Task: estimate the HSEsol result for TiGeSi2N4O2 [P1] (+1% uniaxial strain along [010]).
Answer: calculated band gap 4.0 eV

Task: estimate the GGA-PBEsol result for PtTa3Si4 [#6] (+2% biaxial strain in the (001) plane, other dimensions held).
Answer: mean distance to the nearest neighbour 2.501 Å, shortest distance from Pt to its first shell of neighbours 2.396 Å and longest distance from Pt to its first shell of neighbours 2.418 Å

Task: estimate the r2SCAN+D3(BJ) result for AlGa2Sb3 [#156].
Answer: mean electron effective mass 0.06 m_e

Task: estimate the GGA-PBE result for In4NAs3 [Cmmm].
Answer: lattice constant a 8.079 Å, lattice constant b 11.02 Å, lattice constant c 3.793 Å, density 6.866 g/cm³ and mean distance to the nearest neighbour 2.660 Å

Q: What does r²SCAN give for B1 InAs?
A: The density is 6.851 g/cm³, the mean distance to the nearest neighbour is 2.844 Å, the lattice constant a is 5.687 Å and the mean distance from the As site to its 6 nearest neighbours is 2.844 Å.
In the lab, InAs (F-43m) shows a density of 5.68 g/cm³ (300 K).

Q: What does MACE-MPA-0 (machine-learned potential) give for ordered Ge0.5Si0.5O2 [#5] (-4.5% uniaxial strain along [001], other dimensions held)?
A: The energy relative to the unstrained cell is 5.698 meV/atom and the uniaxial stress, positive in tension is -2.525 GPa.

Task: estimate the HSE06@PBE result for SnCdO2 [Cm] (on the lattice of SnZnO2).
Answer: calculated band gap 2.4 eV

Q: What does GGA-PBEsol give for TiTaAl6 [Cmmm] (+3% biaxial strain in the (010) plane)?
A: The volume is 16 Å³/atom.

Q: What does GGA-PBE give for B6P [R-3m] (+1% uniaxial strain along [0001])?
A: The volume is 9 Å³/atom.

Task: estimate the GGA-PBE result for rock salt HfC (remark: without LO-TO splitting).
Answer: highest zone-center phonon frequency 426 cm-1

Task: estimate the HSE06@PBE result for a 2D sheet of Bi2OTe2.
Answer: calculated band gap 1.0 eV

Task: estimate the PET-MAD-S 1.6+D3(BJ) (machine-learned potential) result for BiAuBr4 [#65].
Answer: volume 33 Å³/atom

Task: estimate the MACE-MPA-0 (machine-learned potential) result for SiO2 [#40] (+2% biaxial strain in the (100) plane).
Answer: volume 17 Å³/atom
In experiments on unstrained SiO2 (P3221), the volume is 13.03 Å³/atom (diffraction).

Task: estimate the MS2 result for Sn5MgO6 [#99] (+0.8% biaxial strain in the (001) plane).
Answer: mean electron effective mass 0.35 m_e

Q: What does HSE03 give for ordered Sc0.25Al0.75N [#8]?
A: The calculated smallest direct gap is 4.854 eV.

Task: estimate the PET-OMAD-S (machine-learned potential) result for AlGaNSb [#156].
Answer: volume 17 Å³/atom

Q: What does GGA-PBE give for Cr2Nb3N5 [#12] (+3.6% biaxial strain in the (100) plane)?
A: The calculated band gap is 0.0 eV.

Task: estimate the SevenNet-l3i5 (machine-learned potential) result for K2BiNbO6 [Fm-3m].
Answer: bulk modulus 126 GPa

Q: What does GGA-PBE give for Au2In [P63/mmc] (at 2.5 GPa)?
A: The lattice constant a is 4.812 Å, the density is 14.60 g/cm³, the mean distance to the nearest neighbour is 2.814 Å and the mean distance from the Au site to its first shell of neighbours is 3.049 Å.

Task: estimate the GGA-PBEsol result for Ni2Co2RuSi10 [#160] (+2.4% biaxial strain in the (0001) plane).
Answer: volume 13 Å³/atom

Q: What does LDA give for GaAlO3 [#161] (+2.4% biaxial strain in the (0001) plane)?
A: The volume is 9 Å³/atom.

Task: estimate the GGA-PBEsol result for B1 NbC (-1.5% biaxial strain in the (111) plane) (remark: without LO-TO splitting).
Answer: highest zone-center phonon frequency 563 cm-1
As measured, unstrained NbC (Fm-3m) has a zone-centre TO phonon of 17 THz (zone-centre optical mode, TO and LO not distinguished).

Task: estimate the GGA-PBEsol result for TlAgI2 [#140] (remark: without LO-TO splitting).
Answer: highest zone-center phonon frequency 137 cm-1

Task: estimate the MS2 result for Pd2MnAs [#225].
Answer: density of states within about 0.2 eV of the Fermi level 0.378 states/eV per atom, mean Fermi velocity 5.901 10⁵ m/s, spin polarisation near the Fermi level 5.47 % and largest spin moment on one atom 4.025 μB